Simulation summary

With r²SCAN+rVV10, we obtain for a C atom (bonded to O and Mo; one of 3 alike) of intact adsorbed Mo(CO)6 on bare (111)-oriented iridium surface (adsorbed at a surface density of 0.98 × 10¹⁴ per cm²) (remark: at best metastable, as a reacted form is lower) a length of the C–O bond of 1.14 Å, a length of the C–Mo bond of 2.00 Å and a vertical offset Δz from the highest non-H atom of the pre-adsorption surface of 3.8 Å.
Calculations on a C atom (in C5H5Mg; bonded to H, 2 C and Mg; one of 3 alike) of reacted MgCp2 (split into C5H5Mg (on O and Zn) and C5H5 (on In)) on clean amorphous InGaZnO₄ (adsorbed at a surface density of 0.86 × 10¹⁴ per cm²) with r²SCAN ΔSCF on r²SCAN+rVV10 geometries (remark: not checked against measurements; one small patch, and a learned potential made the glass; other products may be lower) yield a ΔBE(C 1s) vs. C bonded to H, 2 C and Mg in MgCp2(g) of 0.13 eV, an initial-state part of the C 1s shift (relative to C bonded to H, 2 C and Mg in gaseous MgCp2) of 1.25 eV and a final-state (screening) part of the C 1s shift (relative to C bonded to H, 2 C and Mg in gaseous MgCp2) of -1.12 eV.
Calculations on the gas-phase reaction GaH2(OEt) → GaH(OEt) + H with a collision-limit estimate on r²SCAN-D4//PBE0-D3(BJ) (remark: not checked against measurements) yield a log₁₀ of the upper-bound high-pressure-limit rate coefficient in s⁻¹ at 200 °C of -18.5, a log₁₀ of the upper-bound high-pressure-limit rate coefficient in s⁻¹ at 300 °C of -12.3 and a log₁₀ of the upper-bound high-pressure-limit rate coefficient in s⁻¹ at 400 °C of -8.0.
Calculations on monoclinic (P21/c) HfO2 with Si on 6.25% of the cation sites (clamped to the polar phase's (111) plane at -2% biaxial strain, in its own lowest orientation, one quasi-random Hf30Si2O64 cell) with r²SCAN+rVV10 (remark: not checked against measurements; the monoclinic phase is strongly distorted) yield a calculated band gap E_g (counting any defect levels) of 5.0 eV.
Calculations on the bcc W(110) / 1 atomic plane of bcc Ta(110) / bcc W(110) junction (bottom-to-top order, ≤2.7% strain, close-packed directions aligned) with PBEsol+SOC + Landauer transport (remark: the same calculation in r2SCAN missed its lab check on sharp joins of pure metals; an idealized interface) yield a resistance-area product of 0.893 fΩ m², a mean electron reflectance of 39.4 % and an area-normalised Landauer conductance, G/A of 0.4412 ×10¹⁵ S/m².
With scalar-relativistic ωB97M-V, we obtain for an isolated neutral Sc–Fe atom pair (most stable electronic state found, E = 0 for the dissociated atoms) (remark: not checked against measurements) a two-body interaction energy at 1.8 Å separation of 0.088 eV.
With HISS, we obtain for vacant In site near the boundary between non-crystalline Al₂O₃ and non-crystalline In₃GaZn₂O₈ (2.3 Å from interface 1 on the amorphous In₃GaZn₂O₈ side) (remark: one site in one model; the defect moves or rebonds away from this site; includes a wider rearrangement of the stack; the same calculation in HSE06 missed its lab check) a (+2/+1) charge transition level above the VBM of amorphous In₃GaZn₂O₈ of 1.29 eV.
With ωB97M-V/SMD//B3LYP-D4, we obtain for cleavage of the Si–O bond in Si(CH₃)₃-OSiH₃, a molecular model of low-k organosilicate glass, by aqueous HCl (with 3 extra waters treated explicitly, 1 mol L⁻¹ preassembled etchant, direct pathway involving no adduct) (remark: this method missed its lab check) a Gibbs free energy of activation ΔG‡ at 25 °C for the greatest climb from the reactants or any previously reached minimum of 87.2 kJ/mol and a log₁₀(k_TST/s⁻¹) per bond (25 °C, [preassociated etchant] = 1 M) of -2.5.
Calculations on an O atom (bonded to 2 In and 1 Zn; 2.70 Å from the defect) at an O vacancy (charge +2; the missing O was bonded to 2 In and 2 Zn; nearest metals In at 2.2 Å, In at 2.3 Å, Zn at 2.4 Å, Zn at 2.8 Å and Zn at 3.0 Å) in a-InGaZnO (In:Ga:Zn = 3:1:1) with r2SCAN meta-GGA (remark: not checked against measurements; a learned potential made the glass; without the cell's charged background, about 0.2 eV higher per unit of positive charge; with the core hole its sign may differ) yield an O 1s BE shift (initial state only) vs. mean O BE of the defect-free film of -0.24 eV and an O 1s binding energy shift in the initial-state approximation, relative to the same atom without the defect of 0.30 eV.
Calculations on the gas-phase dissociative ionization e⁻ + ZrF3Cl → ZrF3⁺ + Cl + 2 e⁻ with r²SCAN-D4//ωB97X-D3(BJ) (remark: not checked against measurements) yield an E_th (thermochemical, 0 K) of 12.97 eV.
With r²SCAN+rVV10, we obtain for an Mo adatom at a close-packed step on Mo(110) with Sb at alternate step-edge sites (remark: this method missed its lab check on barriers; the adatom is metastable, as it's lower once it enters or rearranges the surface; the slab's magnetism may be an artefact; the added element's arrangement is assumed) a hop barrier on the terrace at the top of the step of 0.604 eV, a ledge diffusion barrier, hopping at the foot of the step of 0.739 eV, an energy barrier for an adatom at the upper step edge to hop down to the lower terrace of 2.927 eV, an additional step-edge barrier for hopping down, taken as descent saddle energy minus terrace saddle energy of 2.323 eV, an activation energy for step descent via the exchange mechanism, starting at the upper edge of 1.430 eV and an Ehrlich-Schwoebel (ES) barrier, exchange mechanism, as descent saddle minus terrace saddle of 0.826 eV.
Calculations on gaseous OsOF (name: fluorooxoosmium) with ωB97X-D3(BJ) yield an ω_1 (harmonic, 4 modes in ascending order) of 80 1/cm, an ω_2 (harmonic, 4 modes in ascending order) of 84 1/cm, an ω_3 (harmonic, 4 modes in ascending order) of 694 1/cm and an ω_4 (harmonic, 4 modes in ascending order) of 1141 1/cm.
Calculations on the antipolar Pbca phase of ZrO₂ with La and Ta substituted on 3.12% and 3.12% of the cation sites, respectively (relaxed lattice parameters and positions (zero stress), one Zr₃₀LaTaO₆₄ SQS, no configurational averaging) with HSE06 on r²SCAN+rVV10 geometries (remark: not checked against measurements) yield a relative energy with respect to the ferroelectric Pca2_1 phase of -7.3 meV per formula unit.
Calculations on the reaction Ru(acac)(CO)2* → Ru(CO)2* + acac* on Ru(0001) (acac: acetylacetonate) with harmonic transition-state theory on optB88-vdW//rev-vdW-DF2 (remark: the same calculation in rev-vdW-DF2 missed its lab check on barriers) yield a log10 of the forward rate coefficient in s⁻¹ at 200 °C of 5.0, a log10 of the forward rate coefficient in s⁻¹ at 300 °C of 6.6, a log10 of the forward rate coefficient in s⁻¹ at 400 °C of 7.8 and a log10 of the reverse reaction rate per site in s⁻¹ at unit coverages and 300 °C of 8.5.
Calculations on a rutile TiO₂ supercell of 8 formula units with 1 Ti replaced by Mg and another 1 Mg added interstitially (stress-free P1 phase, most stable arrangement tested, ideal rutile frame with a ≤ b, single-domain state at fixed strain and 0 K) with r²SCAN+rVV10 with PBEsol's Born charges and ε∞ (remark: this method missed its lab check; undoped rutile TiO2 comes out much too soft) yield a lowest principal static k-value of 13.3, an intermediate principal static dielectric constant of 47.4 and a largest principal static dielectric constant of 61.8.
Calculations on CCHCHCO(ads) → CHCHC(ads) + CO(ads) on Rh(111) with rev-vdW-DF2 yield a TS bond distance of the cleaving C–C bond of 1.80 Å, an imaginary frequency of the transition state (magnitude, rigid slab) of 464 1/cm, a net Bader charge of the adsorbate at the transition state of -0.50 e and a ΔZPE‡ (forward) of -0.05 eV.
Calculations on a Si atom (in C4H12NSi; bonded to 2 C and N, and to O of the surface) of reacted SiMe2(NMe2)2 (split into C4H12NSi (on Al and O) and C2H6N (on Al)) on clean (0001) face of Al₂O₃ in the alpha phase (adsorbed at a surface density of 0.73 × 10¹⁴ per cm²) with r²SCAN+rVV10 (remark: other products may be lower) yield a length of the Si–C bond of 1.86 Å, a length of the Si–N bond of 1.88 Å, a Si(adsorbate)-O(surface) bond distance of 1.69 Å and a vertical offset Δz from the highest non-H atom of the pre-adsorption surface of 2.1 Å.
Calculations on the reaction TiCpNCl* → TiNCl* + (Cp)* on N/Ti-terminated TiN(100) with optB88-vdW//rev-vdW-DF2 (remark: this method puts whole depositions too far uphill) yield a reaction energy at infinite separation of the adsorbed species of 1.27 eV.
Calculations on the reaction Si-O + HBr → Si-Br + H-O of one molecule with one Si-O bond in SiO₂ with an amorphous structure (one scissile bond of 1.63 Å selected for a low-lying transition state, with 4 O around the target Si and 2 Si around the leaving O, whose other bond is at 122° to it) with r²SCAN+rVV10 (remark: not checked against measurements; a learned potential made the glass) yield an energy of the pre-reaction complex relative to the gas-phase molecule and the bare glass of -0.51 eV.
Measurements on ZrH2 (I4/mmm) find a formation enthalpy of -166.1 kJ/mol (298 K, solution calorimetry in HF). With RPBE//rev-vdW-DF2, we obtain for tetragonal zirconium dihydride (remark: not checked against measurements) a formation enthalpy of -0.5 eV per atom.
Calculations on Al on Si's site in Ni2Si in Pnma with r2SCAN meta-GGA (remark: not checked against measurements) yield a defect formation energy relative to the lowest-energy Al site at the Ni-rich limit where a native defect becomes spontaneous of 0.00 eV, a defect formation energy relative to the lowest-energy Al site at the Si-rich limit where a native defect becomes spontaneous of 0.89 eV and an E_f − E_f,min for Al sites at mid-range chemical potentials of 0.00 eV.
With rev-vdW-DF2, we obtain for IrCp(CO)2 adsorbed on Si-terminated IrSi(011) (axes b < a < c) (remark: this method missed its lab check on binding energies) a Gibbs free energy change on adsorption (harmonic) at 200 °C and 10 Pa of -0.75 eV, a Gibbs free energy change on adsorption (harmonic) at 300 °C and 10 Pa of -0.44 eV and a Gibbs free energy change on adsorption (harmonic) at 400 °C and 10 Pa of -0.14 eV.
Calculations on an isolated pair of neutral Ir and Pt atoms (lowest electronic state found, relative to the separate atoms) with scalar-relativistic PBE0 (remark: not checked against measurements; lacks spin-orbit coupling, which matters here) yield a two-body interaction energy at 1.1 Å separation of 193.6 eV, a two-body interaction energy at 1.2 Å separation of 118.9 eV, a two-body interaction energy at 1.3 Å separation of 73.06 eV, a two-body interaction energy at 1.4 Å separation of 44.46 eV, a two-body interaction energy at 1.5 Å separation of 26.23 eV and a two-body interaction energy at 1.6 Å separation of 14.58 eV.
With HSE06 hybrid DFT, we obtain for adjacent Mo and Se vacancies in a freestanding 2H-MoSe₂ monolayer (remark: a charge is only barely stable) a most positive stable charge state of 1 e and a minimum stable defect charge q_min of -2 e.